At the r2SCAN+rVV10 level, Li2CuAs in F-43m shows a volume of 12.9 Å³/atom.
According to PBE, FeB4 in P42/nmc has a volume of 6.8 Å³/atom. When FeB4 (Pnnm) is measured, the volume is 7.28 Å³/atom (diffraction).
At the r2SCAN+rVV10 level, zinc-blende InP shows a volume of 25.5 Å³/atom. Experimentally, it has a volume of 25.03 Å³/atom (diffraction).
At the r2SCAN level, Ru5B2P in I4/mcm shows a volume of 11.3 Å³/atom.
At the r2SCAN+rVV10 level, RbSbAs in C2/m (spin-unpolarized) shows a volume of 35.0 Å³/atom.
At the r2SCAN level, Y2Ni7 in R-3m shows a volume of 13.8 Å³/atom.
At the r2SCAN+U level, LiMnFeF6 in P321 shows a volume of 11.5 Å³/atom.
According to r2SCAN+rVV10, Sc3SBr7 in P3m1 has a volume of 28.1 Å³/atom.
According to r2SCAN+rVV10, CaICl in P-3m1 has a volume of 33.5 Å³/atom.
According to r2SCAN, AlGe2O5(OH) in Pmn21 has a volume of 8.6 Å³/atom.
At the r2SCAN level, Hf7Ti5Sb4As2 in P-4m2 shows a volume of 19.4 Å³/atom.
According to r2SCAN, Mg9Pt4Ge in P63/mmc has a volume of 18.2 Å³/atom.
According to PBE, RbNa7Co2O6 in C2/m has a volume of 16.1 Å³/atom. Experimentally, it has a volume of 15.90 Å³/atom (diffraction).
According to PBE, Er3Mo2B10 in P2/m has a volume of 10.8 Å³/atom.
At the r2SCAN+rVV10 level, Na2NiOsO6 in P21/c shows a volume of 10.5 Å³/atom.
At the PBE level, TlHgF3 in Pm-3m shows a volume of 19.6 Å³/atom.
According to r2SCAN+rVV10, EuSO4 in I-4 has a volume of 12.3 Å³/atom.
According to r2SCAN, LiAuF2 in R-3m has a volume of 11.9 Å³/atom.
At the r2SCAN level, Gd2HfOs6 in R-3m shows a volume of 17.6 Å³/atom.
At the r2SCAN level, Mo2Be10C7 in P-3m1 shows a volume of 7.4 Å³/atom.
At the r2SCAN level, RbAg2NbS4 in P-1 shows a volume of 26.9 Å³/atom.
At the r2SCAN+U level, Yb2VO4 in Pbca shows a volume of 12.4 Å³/atom.
According to r2SCAN+U, Ni2MnTeO6 in R3 has a volume of 10.8 Å³/atom.
At the PBE level, Sm2Rh11 in P-3m1 shows a volume of 16.7 Å³/atom.
At the r2SCAN level, Li5TaO5 in C2/m shows a volume of 9.7 Å³/atom.
According to r2SCAN, Mn3CN in Cmcm has a volume of 10.5 Å³/atom.
At the r2SCAN+rVV10 level, KTaSiS5 in P-1 shows a volume of 23.4 Å³/atom.
According to PBE, EuNi2Ge2 in I4/mmm has a volume of 17.2 Å³/atom.
At the rev-vdW-DF2 level, CuBr in R3m shows a volume of 22.3 Å³/atom. In experiments on CuBr (F-43m), the volume is 23.09 Å³/atom (diffraction).
According to r2SCAN+rVV10, C20Sb3O2F5 in P1 has a volume of 13.2 Å³/atom.
According to r2SCAN, NaMnF4 in I41md has a volume of 13.0 Å³/atom. Measurements on NaMnF4 (P21/c) find a volume of 12.81 Å³/atom (diffraction).
At the r2SCAN level, Rb2Pt in P63/mmc shows a volume of 33.7 Å³/atom.